Simulation summary

Co3PdB2 in Fmm2, no spin by RPBE (remark: doubtful: it includes the strain energy of another functional's geometry) → ΔE vs. the FM-initialized calculation 72.14 meV per Co atom
InGaPSb in Pmm2, (001) biaxial strain, ε = -2.4% by PET-OMAD-S+D3(BJ) (machine-learned potential) → elastic strain energy 7.149 meV/atom, half-trace of the in-plane stress tensor (compression negative) -1.883 GPa
RbAu3S2 in C2/m, -0.75% uniaxial strain along [010] by r2SCAN → unit cell dimension a 19.94 angstrom, length of lattice vector b 4.393 angstrom, c 8.374 angstrom, D_calc 7.334 g/cm³, average distance from each atom to its closest neighbor 2.484 angstrom, shortest bond length from S to its first coordination sphere 2.304 angstrom
Y4O4SeTe in C2/m by PBE+D3(BJ) → average volume per atom 18.0 Å³ per atom
wurtzite BeS in P63mc, at 20 GPa by PBEsol → ε(0) 6.8
SnGe7Se5Te3 in Pm by rev-vdW-DF2 → unit cell dimension a 8.825 angstrom, length of lattice vector b 4.063 angstrom, c 12.32 angstrom, D_calc 5.650 g/cm³, average distance from each atom to its closest neighbor 2.655 angstrom, conventional-cell β 110.8 degrees
AlN, (0001) in-plane biaxial strain of +2%, no out-of-plane cell relaxation by MACE-MPA-0 (machine-learned potential) → elastic strain energy 12.58 meV/atom, half-trace of the in-plane stress tensor (compression negative) 9.085 GPa
VFeP2S6 in C2 by HSE06 → calculated E_g 2.32 eV
ScInSi2O7 in C2, at 6 GPa by PBEsol → average volume per atom 11.4 Å³ per atom
ZnIn2SnO6 in P-6m2, at 10 GPa by r2SCAN → average volume per atom 12.1 Å³ per atom
α-NaFeO2-type LiInSe2 by PBEsol → calculated lowest direct band-gap energy E_dir 0.985 eV [observed: LiInSe2 (Pna21): band gap 2.83 eV (298 K)]
CsRbPdIBr5 in Imm2, [010], [100] shear strain component = +1.5% by PBEsol (remark: doubtful: the gap is so narrow that the bands may be crossed or inverted) → calculated lowest direct band-gap energy E_dir 0.211 eV
ScIn2GaN4 in Cm, on the lattice of AlIn2GaN4 by PBE → frequency of the lowest Γ-point optical mode (negative values denote imaginary frequencies) 81.87 1/cm
Sn5Ge3Pb2 in Cm by PET-MAD-S 1.6 (machine-learned potential) → average volume per atom 32.8 Å³ per atom
ZnPbS2 in P4mm, at 1 GPa by LDA → calculated E_g 0.00 eV
zinc-blende InSb in F-43m, at 4 GPa by r2SCAN (remark: without LO-TO splitting) → maximum zone-center phonon frequency (no LO-TO splitting) 193 1/cm [observed: InSb (zincblende, F-43m) at ambient pressure: highest zone-centre phonon 179.6 cm⁻¹ (300 K, polarized micro-Raman)]